{"compound": "trigonal Y₂SbTe₂S", "space_group": "P3̄m1, No. 164", "method": "r2SCAN meta-GGA", "ρ [g/cc]": 5.757, "mean nearest-neighbour distance [Å]": 2.986, "unit-cell parameter a [Å]": 3.993, "unit-cell parameter c [Å]": 12.26, "mean distance between the yttrium site and the 6 closest atoms [Å]": 2.913}
{"compound": "rhombohedral Mg₂SSe", "space_group": "R3̄m, No. 166", "system": "(112̄0) in-plane biaxial strain of +2.4%", "method": "GGA-PBEsol", "unit-cell parameter c [Å]": 18.87, "ρ [g/cc]": 3.407, "mean nearest-neighbour distance [Å]": 2.655, "distance from magnesium to the closest atom in its first coordination shell [Å]": 2.635, "longest center-to-vertex distance in the Mg coordination polyhedron [Å]": 2.750, "lattice strain Δd/d_0 of the (112̄0) planes [%]": -1.254}
{"compound": "InTeI", "space_group": "P21/c", "method": "PBE+D4", "remark": "doubtful: it includes the strain energy of another functional's geometry", "formation energy from the elements [eV atom⁻¹]": -0.53}
{"compound": "monoclinic Li2ZrO3", "space_group": "C2/c", "system": "-1% biaxial strain in the (001) plane", "method": "GGA-PBE", "longest center-to-vertex distance in the Li coordination polyhedron [Å]": 2.401, "lattice strain Δd/d_0 of the (001) planes [%]": 0.397}
{"compound": "cubic Li₂AgIn", "space_group": "F4̄3m, No. 216", "method": "MACE-MPA-0 (machine-learned potential)", "atomic volume [Å³ per atom]": 18.1, "observed": "volume 17.74 Å³/atom (diffraction)"}
{"compound": "orthorhombic Ta₂O₅", "space_group": "Pmm2, No. 25", "system": "(001) in-plane biaxial strain of +3.6%", "method": "GGA-PBEsol", "longest center-to-vertex distance in the O coordination polyhedron [Å]": 2.090, "lattice strain Δd/d_0 of the (001) planes [%]": -1.915}
{"compound": "hexagonal MnRuAs", "space_group": "P6̄2m, No. 189", "method": "DFT-LDA", "calculated band gap [eV]": 0.00}
{"compound": "orthorhombic Mg₃ZnO₄", "space_group": "Cmmm, No. 65", "method": "GGA-PBEsol", "atomic volume [Å³ per atom]": 9.4}
{"compound": "orthorhombic SnSi₃C₂Ge₂", "space_group": "Amm2, No. 38", "system": "P = 6 GPa", "method": "GGA-PBEsol", "longest center-to-vertex distance in the Si coordination polyhedron [Å]": 1.999, "volume change [%]": -5.014}
{"compound": "monoclinic CdZn₃O₄", "space_group": "Cm, No. 8", "system": "fixed MgZn₃O₄ cell", "method": "HSE06@PBE", "calculated lowest direct band-gap energy E_dir [eV]": 2.106, "observed": "CdZn3O4 (alloy, P63mc): band gap 2.46 eV (film, near-band-edge luminescence)"}
{"compound": "MgCd2Zn2S5", "space_group": "R3m", "method": "mBJ", "m_e* [m_e]": 0.29}
{"compound": "WN", "space_group": "P63mc", "method": "GGA-PBE", "atomic volume [Å³ per atom]": 11.9, "observed": "WN (P-6m2): volume 10.23 Å³/atom (diffraction)"}
{"compound": "orthorhombic ZrFePd", "space_group": "Imma, No. 74", "method": "revPBE", "N(E) within ~0.2 eV of E_F [states/eV per atom]": 1.081, "spin polarization near the Fermi level [%]": -39.80, "max. atomic spin moment m_s [μ_B]": 2.337}
{"compound": "cubic LaAlO₃", "space_group": "Pm3̄m, No. 221", "method": "HSE06@PBE", "calculated band gap [eV]": 5.17, "observed": "LaAlO3 (perovskite, R-3c): band gap 5.6 eV"}
{"compound": "Bi₂S₃", "system": "2D slab, biaxial strain ε_∥ = -2%", "method": "r2SCAN meta-GGA", "m_e* [m_e]": 0.39}
{"compound": "Cs2NaAlCl6", "space_group": "Fm-3m", "method": "PBE+D3(BJ)", "calculated lowest direct band-gap energy E_dir [eV]": 4.112}